Computed values

Re2Be3B (P63/mmc) | r2SCAN | ΔH_f -0.2 eV per atom
Sr(OH)2·H2O (Pmc21) | r²SCAN+rVV10 | density 3.16 g/cc | atomisation energy per atom 4.16 eV per atom
Cs2NaVO4 (P21/m) | r2SCAN | density 4.33 g/cc | E_compound − E_competing phases -32 meV per atom | atomisation energy per atom 4.69 eV per atom
GeC4F4 (P21212) | r²SCAN+rVV10 | density 3.29 g/cc | E_compound − E_competing phases 44 meV per atom | atomisation energy per atom 5.66 eV per atom | total DOS at the Fermi energy 0.06 per eV per atom
LaPtSn (Imm2) | r2SCAN | magnetic moment 0.0 Bohr magnetons per atom
TlMn3AlO8 (R-3m) | r2SCAN | average volume per atom 15 A^3/atom
CaCu5-type YCu5 (P6/mmm) | r2SCAN | average volume per atom 15 A^3/atom [lab value: volume = 14.76 Å³/atom (diffraction)]
BiTeI (P3m1) | HSE06+D3 | calculated smallest direct gap 1.56 eV | calculated band gap in the presence of spin-orbit coupling 0.24 eV | density 7.21 g/cc | E_compound − E_competing phases -21 meV per atom [lab value: optical gap = 0.39 eV (295 K, absorption), density = 6.91 g/cm³ (experimental density); BiTeI (P-3m1): band gap = 0.38 eV]
Eu2H2(BH4)Br (Pmm2) | r2SCAN | calculated energy gap 0.6 eV
Sb(AsF6)F2 (P1) | HSE06 | calculated energy gap 6.1 eV
SrCoO2 (Pnma) | r²SCAN+U | density 5.40 g/cc | E_compound − E_competing phases -19 meV per atom
Ca2CuO2Br2 (I4/mmm) | r2SCAN | ΔH_f -2.2 eV per atom
CeAlSi (I41md) | r2SCAN | density 4.91 g/cc | E_compound − E_competing phases -68 meV per atom | atomisation energy per atom 4.77 eV per atom | total DOS at the Fermi energy 0.15 per eV per atom
Li2CO3 (C2/m) | HSE06 | calculated energy gap 7.1 eV [lab value: Li2CO3 (C2/c): optical gap = 7.5 eV (roughly, between 7.1 and 7.6 eV by the onset's assumed shape, at 295 K, by reflection electron energy loss spectroscopy)]
KHPO3F (P21/c) | an optimally tuned hybrid | calculated energy gap 9.8 eV
vacancy-ordered double perovskite Rb2PdBr6 | r2SCAN | electronic part of the relative permittivity at the r²SCAN level 4.96
TaOs2 (I4/mmm) | PBE | magnetic moment 0.0 Bohr magnetons per atom
Li3AlP2 (I-42d) | PBEsol, harmonic | lowest Γ-point optical phonon frequency (PBEsol, negative if imaginary) 178 1/cm | GGA-PBEsol frequency of the top Gamma-point phonon excluding the LO shift 486 1/cm | lowest cell-doubling zone-boundary phonon frequency from PBEsol (imaginary frequencies given as negative) 121 1/cm | most negative phonon frequency (PBEsol, 0 if no imaginary modes) 0 1/cm | maximum phonon frequency (PBEsol) 486 1/cm | PBEsol mean phonon frequency ⟨ω⟩ 304 1/cm
AlRuO4 (Pnc2) | r2SCAN | average volume per atom 10 A^3/atom
V2BeP (P21/m) | r2SCAN | average volume per atom 11 A^3/atom
Ni(NH3)2Cl2 (Imm2) | r²SCAN+rVV10 | density 2.52 g/cc | atomisation energy per atom 3.48 eV per atom
HgPt2I6 (P-1) | r²SCAN+rVV10 | calculated energy gap 0.9 eV
LuFeNi (Imma) | r2SCAN | density 10.52 g/cc | E_compound − E_competing phases 44 meV per atom | atomisation energy per atom 4.81 eV per atom | total DOS at the Fermi energy 0.68 per eV per atom
Ti4VSi2B (I4/mcm) | r2SCAN | magnetic moment 0.0 Bohr magnetons per atom